Ti₆CBi₂ [I4/mmm], (101) surface, 9.7 Å slab / HSE / work function: 3.98 eV
LaRuSbO₆ [P312], Cr_Ru, 1 of 6 replaced / r2SCAN+rVV10 / net spin moment of the cell: 14 μB / largest spin moment on one atom: 2.562 μB
RbMgSb [P4/nmm], (100) surface, 12.1 Å slab / GGA-PBEsol / electron affinity: 2.71 eV
YAu₂GaAl [P4/nmm] / LDA / density of states within about 0.4 eV of the Fermi level: 0.454 states/eV per atom
Mg₄Hf₄Sb₃As [Amm2] / HSE / energy of formation: -0.51 eV/atom
Cr₂MoVN₄ [P6̄m2], (112̄0) surface, 6.9 Å slab / GGA-PBEsol (remark: doubtful) / density of states within about 0.2 eV of the Fermi level: 0.617 states/eV per atom / spin polarisation near the Fermi level: 7.85 % / largest spin moment on one atom: 1.329 μB
antifluorite Mg2Ge [Fm-3m], (111) surface, 14.7 Å film / PBEsol+D3(BJ) (remark: doubtful: it includes the strain energy of another functional's geometry) / surface energy: 0.92 J/m2
TiTaWAl [P4mm], (110) surface, 6.9 Å slab / LDA / density of states within about 0.2 eV of the Fermi level: 1.049 states/eV per atom
Cs2Rb2AgAu3S2Se2 [P1] / GGA-PBEsol (remark: doubtful: it relaxed to a cell whose proportions differ from the given one's by over 8%) / energy of formation: -0.70 eV/atom
LaSc₂Ga₂ [I4/mmm] / rMS-RPBEl / density of states within about 0.4 eV of the Fermi level: 0.938 states/eV per atom
NbW, (111)-oriented slab, ~7 Å thick, outermost Nb replaced by Ta / r²SCAN / work function: 3.62 eV
Sr₂AuAl [R3m], Al_Au⁰, 52-atom cell, μi = μi(pure element) / SevenNet-l3i5 (machine-learned potential) / defect formation energy: 1.12 eV
ScInAl₂N₄ [R3̄m], O_N (site 1 of 5), x_O = 4.17% / r²SCAN / lattice constant a: 3.052 Å / lattice constant c: 60.31 Å / mean distance from the doped site to its 6 nearest neighbours: 2.301 Å / change in volume per atom: 0.150 %
HfZr₃Al₂C₂ [P3m1], Cᵢ⁰, 32 atoms per supercell / r2SCAN-L / density of states within about 0.4 eV of the Fermi level: 0.410 states/eV per atom
Heusler HfNi₂Al [Fm3̄m], Al_Ni⁰, 32-atom cell, μi = μi(pure element) / r²SCAN / defect formation energy: 0.90 eV
HgZnS2 [Pna21], P substituting for S (site 1 of 2), 1 in 16 / HSE / theoretical gap between filled and empty levels: 0.000 eV
Hf4BC3 [Pm-3m], neutral C interstitial, 32-atom cell / r²SCAN / density of states within about 0.4 eV of the Fermi level: 0.182 states/eV per atom
TiMo₂Ga₂ [P4/mbm], (100) surface, 16.7 Å slab / MACE-MPA-0 (machine-learned potential) / surface energy: 2.37 J/m2
Ga₆NAs₄Sb [Cm], V_As⁰ (site 2 of 4), 36-atom cell, μi = μi(pure element) / PET-MAD-S 1.6 (machine-learned potential) / defect formation energy: 2.04 eV
ZrFe₂ [I4₁/amd], -1.5% biaxial strain in the (001) plane / LDA / density of states within about 0.4 eV of the Fermi level: 0.903 states/eV per atom / spin polarisation near the Fermi level: -16.47 % / largest spin moment on one atom: 1.828 μB; vs experiment: unstrained ZrFe2 (Fd-3m): ordered moment = 2.11 μB (single crystal, for Fe, 4.2 K, polarized and unpolarized neutron diffraction)
TiMo2Al2 [P4/mbm], (100) surface, 6.7 Å film / r2SCAN+SOC / work function: 4.22 eV
Mg2Cd2ZnS5 [Cm], Cu substituting for Zn, 1 in 5 / r2SCAN+D4 / net spin moment of the cell: 1 μB / largest spin moment on one atom: 0.457 μB
VGa2O4 [Imma], Mo substituting for V, 1 in 4 / GGA-PBEsol / density of states within about 0.4 eV of the Fermi level: 0.234 states/eV per atom / spin polarisation near the Fermi level: 19.79 % / net spin moment of the cell: 0.198 μB / largest spin moment on one atom: 1.966 μB
MgY₃Pd₂CuAl₂ [Amm2], (010) surface, 18.5 Å slab / HSE / theoretical band gap: 0.00 eV
Ti₂GaC MAX phase [P6₃/mmc] / AM05 / density of states within about 0.2 eV of the Fermi level: 0.343 states/eV per atom
Fe₃PtNi₂, (110)-oriented slab, roughly 7 angstroms thick, using the ordered phase's crystallographic axes, outermost iron atoms replaced by manganese / HISS (remark: doubtful) / work function: 4.35 eV
NbVMo₃ [Cmcm] / optB88-vdW (remark: doubtful: it includes the strain energy of another functional's geometry) / energy of formation: -0.10 eV/atom
Nb₃WCN₃ [P3m1] / GGA-PBEsol (remark: without LO-TO splitting) / top optical phonon: 711 cm-1
4Hb-TaSe₂, Au_Ta (site 1 of 2), x_Au = 6.25% / HSE06+D3(BJ) (remark: doubtful: the cells may differ in a second way, such as a distortion that only some of them made, so their differences needn't come from the stated change) / density of states within about 0.4 eV of the Fermi level: 0.402 states/eV per atom
La2PtPd2 [Immm], (001) surface, 8.0 Å film / r2SCAN+rVV10 / density of states within about 0.2 eV of the Fermi level: 0.720 states/eV per atom
CsKNa₂Te₂ [P3̄m1], (101̄0) surface, 13.9 Å slab / mBEEF / ionization energy: 4.36 eV
YPd₂Al₃ [P6/mmm], V_Y⁰, 54 atoms per supercell / r²SCAN / density of states within about 0.4 eV of the Fermi level: 0.421 states/eV per atom